DFT results

MoSi2 (Fm-3m) / PET-MAD-S 1.6 (machine-learned potential) / cell volume per atom: 17 A^3/atom; vs expt.: MoSi2 (I4/mmm): volume 13.42 Å³/atom (diffraction)
CdCl2-type NiCl2 / LDA / cell volume per atom: 18 A^3/atom; vs expt.: volume 20.31 Å³/atom (diffraction)
Ga2Al5As7 (C2), +1.5% biaxial strain in the (100) plane / PET-OMat-S+D3(BJ) (machine-learned potential) / cell volume per atom: 23 A^3/atom
monoclinic ordered TiSi0.75Ge0.25 (P2/m, #10), (100) biaxial strain, ε = +1% / PBE / cell volume per atom: 15 A^3/atom
orthorhombic W5HfSi9 (Fmm2, #42) / PBE / cell volume per atom: 14 A^3/atom
In5PAsSb3 (R3m) / PET-OMat-S (machine-learned potential) / cell volume per atom: 33 A^3/atom
hexagonal HfMnGe (P-62m, #189), +0.75% strain applied along the [0001] axis / PBEsol / cell volume per atom: 16 A^3/atom
monoclinic ordered Sc0.75Ga0.25N (C2/m, #12), under an applied pressure of 6 GPa / r2SCAN / cell volume per atom: 11 A^3/atom
monoclinic MoSeO4 (P2/m, #10) / PBEsol / cell volume per atom: 11 A^3/atom
hexagonal ScAg2 (P6/mmm, #191), under an applied pressure of 3 GPa / SevenNet-0 (machine-learned potential) / cell volume per atom: 19 A^3/atom
CoAl3 (Pm-3m), -1.2% uniaxial strain along [111] / EAM (force field) / cell volume per atom: 14 A^3/atom
W / EAM (force field) / cell volume per atom: 16 A^3/atom; vs expt.: volume 15.85 Å³/atom (diffraction)
cubic TaO (Pm-3m, #221) / WC / cell volume per atom: 12 A^3/atom; vs expt.: TaO (Fm-3m): volume 10.81 Å³/atom (diffraction)
ThCr2Si2-type BaPd2As2 (I4/mmm) / SevenNet-0 (machine-learned potential) / cell volume per atom: 22 A^3/atom
monoclinic In3PAsSb (Cm, #8), (100) biaxial strain, ε = -1.2% / PBE / cell volume per atom: 31 A^3/atom
orthorhombic Ag2CoInF7 (Imma, #74) / PBE+U / cell volume per atom: 15 A^3/atom
cubic Rb2AuAlF6 (Fm-3m, #225) / SevenNet-l3i5+D3(BJ) (machine-learned potential) / cell volume per atom: 16 A^3/atom
matlockite-type BaFI, -2.25% strain applied along the [110] axis / r2SCAN (remark: doubtful: it relaxed to a cell whose proportions differ from the given one's by over 8%) / cell volume per atom: 29 A^3/atom; vs expt.: unstrained BaFI (P4/nmm): volume 28.74 Å³/atom (diffraction)
monoclinic Pd3Zn3SnGe (Pm, #6) / PET-OMat-S (machine-learned potential) / cell volume per atom: 16 A^3/atom
hexagonal ordered ScGa0.5Al0.5O3 (P-6m2, #187), +1.6% strain applied along the [0001] axis / SevenNet-l3i5 (machine-learned potential) / cell volume per atom: 11 A^3/atom
Hf3MoN4 (Cmmm) / PBEsol / cell volume per atom: 11 A^3/atom
trigonal ordered Zr0.5Ti0.5SSe (P3m1, #156), (0001) biaxial strain, ε = -3% / LDA / cell volume per atom: 20 A^3/atom
monoclinic Mo3Ru3Al5 (Cm, #8) / PET-OMat-S (machine-learned potential) / cell volume per atom: 15 A^3/atom
TiPtSiGe (Pmn21), +2% uniaxial strain along [100] / SCAN / cell volume per atom: 16 A^3/atom